MnCu4Hg5 (space group P4/mmm)
functional: LDA
average DOS within approximately ±0.2 eV of the Fermi level: 0.398 states/eV per atom
largest single-site spin moment (m_max): 3.259 Bohr magnetons

VSi4C5 (space group R3m), on the lattice of HfSi4C5
functional: r²SCAN
average DOS within approximately ±0.2 eV of the Fermi level: 0.129 states/eV per atom
spin polarization near EF: 92.91 %
largest single-site spin moment (m_max): 1.009 Bohr magnetons

Ni4TiSi3 (space group #35)
functional: WC
average DOS within approximately ±0.2 eV of the Fermi level: 0.396 states/eV per atom

Zr5Al2C2N (space group #166)
functional: OFR2
average DOS within approximately ±0.2 eV of the Fermi level: 0.338 states/eV per atom

Pd2CoSn (space group #216)
functional: HSE06
average DOS within approximately ±0.2 eV of the Fermi level: 0.321 states/eV per atom
spin polarization near EF: -8.33 %
largest single-site spin moment (m_max): 1.992 Bohr magnetons

AlB4NP4 (space group #160)
functional: LDA
average DOS within approximately ±0.2 eV of the Fermi level: 0.153 states/eV per atom

Zr3AlN (space group #63), +3% uniaxial strain along [001]
functional: r²SCAN
average DOS within approximately ±0.2 eV of the Fermi level: 0.507 states/eV per atom
E_strain: 9.951 meV atom⁻¹
uniaxial stress (tension positive): 5.933 GPa

B4N2PSb (space group #8)
functional: vdW-DF-cx
average DOS within approximately ±0.2 eV of the Fermi level: 0.133 states/eV per atom

YCoMn (space group #51)
functional: WC
average DOS within approximately ±0.2 eV of the Fermi level: 1.157 states/eV per atom

InPd6Te (space group P4/mmm), +1% uniaxial strain along [110]
functional: r2SCAN+SOC
average DOS within approximately ±0.2 eV of the Fermi level: 0.455 states/eV per atom
E_strain: 0.612 meV atom⁻¹
uniaxial stress (tension positive): 1.169 GPa

AuIn2 (space group Fm-3m), +1.5% biaxial strain in the (110) plane
functional: WC
average DOS within approximately ±0.2 eV of the Fermi level: 0.344 states/eV per atom
average Fermi velocity: 11.62 10⁵ m/s

W2Pt4Ni3 (space group #12), +2.4% uniaxial strain along [100]
functional: rMS-RPBEl
average DOS within approximately ±0.2 eV of the Fermi level: 0.466 states/eV per atom

C15 ZrCo2 (space group #227)
functional: r²SCAN
average DOS within approximately ±0.2 eV of the Fermi level: 1.217 states/eV per atom
VRH shear modulus G: 92.30 GPa
VRH-averaged elastic modulus E: 240.1 GPa
elastic tensor component C11: 302.2 GPa
elastic tensor component C12: 150.5 GPa
elastic tensor component C44: 105.3 GPa
lab value: C11 = 233 GPa

LaNi4Al3 (space group R-3m)
functional: r²SCAN
average DOS within approximately ±0.2 eV of the Fermi level: 0.529 states/eV per atom

ScBi2Se4 (space group R-3m)
functional: HSE06
average DOS within approximately ±0.2 eV of the Fermi level: 0.383 states/eV per atom

Fe2CoGe (space group #216), +1% uniaxial strain along [001]
functional: r²SCAN
average DOS within approximately ±0.2 eV of the Fermi level: 0.671 states/eV per atom
average Fermi velocity: 3.647 10⁵ m/s
spin polarization near EF: -38.94 %
largest single-site spin moment (m_max): 2.816 Bohr magnetons
uniaxial stress (tension positive): 1.133 GPa

Ba3SnBr2 (space group #71)
functional: PBEsol
average DOS within approximately ±0.2 eV of the Fermi level: 0.332 states/eV per atom

Ru2NiAl (space group #225), -0.5% biaxial strain in the (001) plane
functional: revTPSS
average DOS within approximately ±0.2 eV of the Fermi level: 1.124 states/eV per atom
average Fermi velocity: 2.739 10⁵ m/s

LaYCo (space group #71)
functional: r²SCAN
average DOS within approximately ±0.2 eV of the Fermi level: 0.850 states/eV per atom

PtCuAl (space group #74), at 10 GPa
functional: r²SCAN
average DOS within approximately ±0.2 eV of the Fermi level: 0.351 states/eV per atom

CuAgNiSn2 (space group #156)
functional: SG4
average DOS within approximately ±0.2 eV of the Fermi level: 0.323 states/eV per atom

Ni2AgAl4 (space group #166)
functional: r²SCAN
average DOS within approximately ±0.2 eV of the Fermi level: 0.400 states/eV per atom

Nb2BiS6 (space group #12)
functional: HSE06
average DOS within approximately ±0.2 eV of the Fermi level: 0.095 states/eV per atom

La2NiSnO6 (space group #123)
functional: PBEsol
average DOS within approximately ±0.2 eV of the Fermi level: 0.155 states/eV per atom
spin polarization near EF: 8.51 %
largest single-site spin moment (m_max): 0.437 Bohr magnetons

TaAsS (space group #71)
functional: r²SCAN
average DOS within approximately ±0.2 eV of the Fermi level: 0.542 states/eV per atom

UCoP2 (space group P4/nmm), +3% uniaxial strain along [001], other dimensions held
functional: LDA
average DOS within approximately ±0.2 eV of the Fermi level: 1.775 states/eV per atom
spin polarization near EF: 43.77 %
largest single-site spin moment (m_max): 1.030 Bohr magnetons

In2PSb (space group #115)
functional: HSE06
average DOS within approximately ±0.2 eV of the Fermi level: 0.340 states/eV per atom
average Fermi velocity: 11.15 10⁵ m/s

WAl8 (space group #139), +1% biaxial strain in the (001) plane
functional: r2SCAN+rVV10
average DOS within approximately ±0.2 eV of the Fermi level: 0.452 states/eV per atom
E_strain: 1.692 meV atom⁻¹
mean in-plane stress σ∥ (positive = tensile): 1.698 GPa

Y2AgCd (space group #123), +3.6% biaxial strain in the (001) plane, other dimensions held
functional: BLYP
average DOS within approximately ±0.2 eV of the Fermi level: 1.081 states/eV per atom
average Fermi velocity: 2.606 10⁵ m/s
E_strain: 25.88 meV atom⁻¹
mean in-plane stress σ∥ (positive = tensile): 3.987 GPa

ZrIr2Au (space group #123), -1% uniaxial strain along [001]
functional: vdW-DF
average DOS within approximately ±0.2 eV of the Fermi level: 0.755 states/eV per atom
average Fermi velocity: 3.461 10⁵ m/s

L10 FePt (space group #123), at 4 GPa
functional: HSE03
average DOS within approximately ±0.2 eV of the Fermi level: 0.392 states/eV per atom
spin polarization near EF: -45.96 %
largest single-site spin moment (m_max): 3.347 Bohr magnetons
lab value: FePt (P4/mmm): ordered moment = 2.8 μB (for Fe, by neutron diffraction, on a bulk sample)

TiAl7 (space group Fm-3m)
functional: HSE06
average DOS within approximately ±0.2 eV of the Fermi level: 0.541 states/eV per atom